Computed values

4H-SnS₂ (No. 186); PBE0@PBE; computed band gap 2.57 eV [expt.: band gap = 2.22 eV (4-layer polytype, optical absorption)]
HfZr2N3 (Cmcm); PBEsol; volume 11.7 Å³/atom
beta-Si3N4 (P63/m), at 5 GPa; LDA; volume 10.0 Å³/atom [expt.: Si3N4 (P63/m) at ambient pressure: volume = 10.39 Å³/atom (200 K, diffraction)]
Na3LiZn2S4 (Imm2); LDA; volume 18.5 Å³/atom
PrCo₉Ge₂ (No. 141); PBE; volume 13.0 Å³/atom
CrTaO₄ (No. 109); SevenNet-0 (machine-learned potential); volume 11.4 Å³/atom
InLiO (No. 123), (001) in-plane biaxial strain of +1%; PBE; lowest optical phonon at the zone centre (negative if imaginary) 66.49 cm⁻¹
ZrHf₃O₈ (No. 25); PBEsol; density 5.090 g/cm³; mean distance to the nearest neighbour 1.977 Å; lattice constant a 3.977 Å; lattice constant b 6.434 Å; lattice constant c 9.623 Å; mean distance from the Hf site to its 5 nearest neighbours 2.017 Å
LuNi₂Ge₂ (No. 139); r²SCAN; lowest optical phonon at the zone centre (negative if imaginary) 78.48 cm⁻¹
NbCo₂Al (No. 123); SevenNet-0 (machine-learned potential); shear modulus (Hill average) 45.48 GPa; Young's modulus (Hill average) 127.8 GPa; elastic constant C11 270.5 GPa; elastic constant C12 184.0 GPa; elastic constant C13 196.1 GPa; elastic constant C33 330.8 GPa
Ge₂Si₅ (No. 74); PBE (remark: doubtful); electron effective mass 0.28 m_e
rock-salt InTe; MACE-MPA-0 (machine-learned potential); bulk modulus 36 GPa [expt.: bulk modulus = 69.7 GPa (6-coordinate)]
CsPbCl₃ (No. 62); LDA; volume 30.2 Å³/atom [expt.: CsPbCl3 (Pm-3m): volume = 35.22 Å³/atom (diffraction)]
HfTi₃O₈ (No. 12), under biaxial strain of +3% in the (100) plane, other dimensions fixed; PBEsol (remark: doubtful); energy relative to the unstrained cell 30.86 meV/atom
Mn₆IrNiN₂ (No. 123); MACE-MPA-0 (machine-learned potential); bulk modulus 118 GPa
InTe₂ (No. 164), (001) in-plane biaxial strain of -1%; PW91; density of states within about 0.2 eV of the Fermi level 0.611 states/eV per atom; energy relative to the unstrained cell 1.329 meV/atom; mean in-plane stress, positive in tension -0.592 GPa
Te-I, -3% [11̄00] uniaxial strain; PET-OMat-S+D3(BJ) (machine-learned potential) (remark: without LO-TO splitting); highest zone-center phonon 134 cm-1 [expt.: unstrained Te (P3121): highest zone-centre phonon = 141.2 cm⁻¹ (powder, Raman)]
LiInTe2 (P3m1), +2.25% biaxial strain in the (0001) plane; PET-MAD-S 1.6 (machine-learned potential) (remark: without LO-TO splitting); highest zone-center phonon 350 cm-1
Ti₄TaC₅ (No. 139); MACE-MPA-0 (machine-learned potential); lowest optical phonon at the zone centre (negative if imaginary) 123.8 cm⁻¹
AlCoPtNi (No. 47), +2% [001] uniaxial strain, lateral dimensions fixed; PBEsol; magnetic moment 0.45 μB/atom
AlB2-type TiB2 (P6/mmm); LDA; density of states within about 0.2 eV of the Fermi level 0.129 states/eV per atom
RuRh (No. 166), under biaxial strain of -2.25% in the (112̄0) plane, other dimensions fixed; r²SCAN (remark: doubtful: the average over energy may be far from the value at the Fermi level itself, and can even change the other way); density of states within about 0.2 eV of the Fermi level 0.930 states/eV per atom
SnGeO₂ (No. 8); LDA (remark: doubtful: it includes the strain energy of another functional's geometry); formation energy -1.18 eV/atom
CdHgSTe (No. 156), +0.5% [0001] uniaxial strain; Stillinger-Weber (force field); volume 29.2 Å³/atom